crystal & symmetry & case & theory & remark & calculated band gap [eV] & measured \\
\hline
KSe & P63/mmc & - & HSE06 & - & 1.93 & - \\
MoCuAl4 & I4/mmm & on the lattice of TiCuAl4 & HSE06 & - & 0.00 & - \\
CoC2N2SeS & Cm, No. 8 & - & N12-SX & doubtful: the run may have ended in a false, metastable or unconverged electronic or spin state & 1.87 & - \\
CdHgZn2Te4 & Cm & +1% uniaxial strain along [100] & DD-RSH-CAM & - & 1.41 & - \\
MgAs2O6 & C2/m, No. 12 & - & HISS+SOC & - & 6.00 & - \\
Mg2PbSnTe4 & P2/m, No. 10 & - & HSE06 & - & 0.22 & - \\
BiInS3 & P2_1/m, No. 11 & -0.8% (010) biaxial strain & HSE06 & - & 1.92 & BiInS3 (Pnma): band gap = 1.3 eV (film, 500 nm, optical absorption) \\
Rb2ZnGeSe4 & I-42m, No. 121 & -3% (100) biaxial strain & DD-RSH-CAM & - & 3.30 & - \\